Ti3NbSi4 (space group Pmmm) by DFT (PBEsol) -> cell parameter a 3.565 Å, length of lattice vector b 4.312 Å, c 7.560 Å, density 4.985 g/cm^3, average distance from each atom to its closest neighbor 2.590 Å, avg. distance from Nb to its 12 NNs 2.765 Å
silicon(IV) selenide (SiSe2) (space group C2/c) by PBE+D3(BJ) -> cell parameter a 11.13 Å, length of lattice vector b 5.858 Å, c 5.839 Å
elemental selenium (Se) (space group P3121), Sb(Se), sublattice concentration 1/27 by DFT (PBEsol) -> cell parameter a 4.033 Å, c 5.131 Å, doped-site bond distance d_avg, averaged over the 2 nearest neighbours 2.657 Å, volume change per atom -0.193 %
As5 Ga6 P1 (space group P3m1), Si(As) (site 1 of 5), 20% Si doping by DFT (PBEsol) -> cell parameter a 3.934 Å, c 19.74 Å, doped-site bond distance d_avg, averaged over the 4 nearest neighbours 2.435 Å, volume change per atom -0.697 %
Hf1 N3 Ti2 (space group P-3m1), Mo(Ti), 25% Mo doping by DFT (r2SCAN) -> cell parameter a 3.089 Å, c 7.500 Å, doped-site bond distance d_avg, averaged over the 6 nearest neighbours 2.205 Å, volume change per atom 0.856 %
Cd1 Ni1 S2 (space group P3m1) by DFT (PBE) -> cell parameter a 3.878 Å, c 6.416 Å
Sb2 Se1 Te2 (space group R3m) by r2SCAN+D3(BJ) -> cell parameter a 4.199 Å, c 30.05 Å
ordered Hf0.5Zr0.5GeO4 (space group I-4) by DFT (PBEsol) -> cell parameter a 4.855 Å, c 10.48 Å
ordered W0.5Mo0.5Si2 (space group Cmmm) by DFT (r2SCAN) -> cell parameter a 4.537 Å, length of lattice vector b 7.813 Å, c 4.539 Å
Al1 O6 Y3 (space group R3), Zn(Al), sublattice concentration 1/4 by DFT (PBEsol) -> cell parameter a 5.542 Å, c 14.28 Å, doped-site bond distance d_avg, averaged over the 6 nearest neighbours 2.089 Å, volume change per atom 1.608 %
Li1 Na2 O4 Sb1 (space group P-6m2), Zn(Li), 1 in every 4, with -1% equibiaxial strain parallel to (0001) in the ordered crystal's frame by DFT (PBEsol) -> cell parameter a 3.566 Å, c 9.514 Å, doped-site bond distance d_avg, averaged over the 3 nearest neighbours 1.970 Å, volume change per atom 2.143 %
ordered In0.5Al0.5O (space group P63/mmc), Pt(In), sublattice concentration 1/8 by DFT (PBEsol) -> cell parameter a 2.886 Å, c 12.78 Å, doped-site bond distance d_avg, averaged over the 2 nearest neighbours 2.103 Å, volume change per atom -1.591 %
Ba3 S2 Se1 (space group P-6m2) by DFT (r2SCAN) -> cell parameter a 4.512 Å, c 11.64 Å
ordered Sn0.5Ge1.5SiN4 (space group Pm) by DFT (r2SCAN) -> cell parameter a 7.936 Å, length of lattice vector b 3.076 Å, c 8.065 Å
Bi1 Sb3 Se2 Te4 (space group Cm), As(Te) (site 1 of 4), sublattice concentration 1/12 by PBE+D3(BJ) -> cell parameter a 7.260 Å, length of lattice vector b 4.178 Å, c 19.65 Å, doped-site bond distance d_avg, averaged over the 3 nearest neighbours 2.756 Å, volume change per atom -1.941 %
molybdenum monoboride (MoB) (space group C2/c), Mn(Mo), sublattice concentration 1/14 by DFT (r2SCAN) -> cell parameter a 3.155 Å, length of lattice vector b 8.453 Å, c 3.076 Å, doped-site bond distance d_avg, averaged over the 7 nearest neighbours 2.317 Å, volume change per atom -0.744 %
ordered Sc0.25In0.5Ga0.25N (space group P3m1) by DFT (PBEsol) -> cell parameter a 3.436 Å, c 11.07 Å
15R-SiC (space group R3m), B substituting for C (site 2 of 5), 1 in 20 by DFT (PBE) -> cell parameter a 3.100 Å, c 38.22 Å, doped-site bond distance d_avg, averaged over the 4 nearest neighbours 1.956 Å, volume change per atom 1.103 %
Fe2AlO4 spinel (space group Fd-3m), Sn substituting for Al, 1 in 4 by DFT (PBEsol) -> cell parameter a 8.348 Å, doped-site bond distance d_avg, averaged over the 4 nearest neighbours 1.976 Å, volume change per atom 3.251 %
cubic SrTiO3 (space group Pm-3m) by DFT (PBE) -> cell parameter a 3.941 Å, density 4.977 g/cm^3, average distance from each atom to its closest neighbor 2.134 Å, avg. distance from Sr to its 12 NNs 2.787 Å; vs measured: a = 3.905 Å (perovskite, 298 K), density = 5.13 g/cm³ (synthetic)
ordered Ga0.75Al0.25N (space group Cm) by DFT (r2SCAN) -> cell parameter a 21.29 Å, length of lattice vector b 3.167 Å, c 5.485 Å, conventional-cell β 104.9 deg
CaCu5-type lanthanum pentanickel by DFT (PBE) -> cell parameter a 5.001 Å, c 3.984 Å; vs measured: a = 5.02, c = 3.96 Å (CaCu5 type)
θ-tantalum(III) nitride (space group P-6m2) by DFT (PBEsol) -> cell parameter a 2.926 Å, c 2.874 Å; vs measured: a = 2.938, c = 2.883 Å (diffraction)
Nb1 S1 Se1, Bi(Se) in a sheet, sublattice concentration 1/12 by DFT (PBEsol) -> cell parameter a 3.337 Å, separation of the outermost nuclei along the surface normal 3.894 Å, doped-site bond distance d_avg, averaged over the 3 nearest neighbours 3.051 Å, areal strain based on area per atom -1.194 %
Ni1 Pt1 (space group P-6m2) by DFT (PBE) -> cell parameter a 2.721 Å, c 4.247 Å, density 15.47 g/cm^3, average distance from each atom to its closest neighbor 2.641 Å, shortest interatomic contact 2.641 Å
C2 In1 V1 (space group P63mc) by DFT (PBEsol) -> cell parameter a 3.413 Å, c 10.78 Å, density 5.794 g/cm^3, average distance from each atom to its closest neighbor 1.943 Å, shortest interatomic contact 1.794 Å
Al2NP (space group P3m1), Si substituting for P, 1 in 9 by DFT (r2SCAN) -> cell parameter a 3.445 Å, c 5.822 Å, doped-site bond distance d_avg, averaged over the 4 nearest neighbours 2.324 Å, volume change per atom 0.110 %
ordered Hf0.5Zr0.5 (space group P-6m2), at a (0001) biaxial strain of +2% by DFT (PBEsol) -> cell parameter a 3.232 Å, c 4.993 Å
wurtzite boron monophosphide (space group P63mc) by DFT (PBEsol) -> cell parameter a 3.179 Å, c 5.274 Å, density 3.005 g/cm^3, average distance from each atom to its closest neighbor 1.952 Å, avg. distance from P to its 4 NNs 1.957 Å; vs measured: BP (sphalerite, F-43m): density = 2.97 g/cm³ (theoretical (X-ray) density)
ruthenium monosilicide (RuSi) (space group P212121), Al(Si), 1-in-16 doping, with +1.5% equibiaxial strain parallel to (001) by DFT (PBEsol) -> cell parameter a 4.623 Å, length of lattice vector b 4.760 Å, c 4.760 Å, doped-site bond distance d_avg, averaged over the 13 nearest neighbours 2.721 Å, volume change per atom 0.102 %
Ca2 F6 Sr1 (space group I4/mmm) by DFT (r2SCAN) -> cell parameter a 3.922 Å, c 16.75 Å
Pt3 S5 Se1 (space group R3) by PBE+D3(BJ) -> cell parameter a 6.258 Å, c 14.06 Å, density 8.614 g/cm^3, average distance from each atom to its closest neighbor 2.410 Å, mean interlayer distance 4.686 Å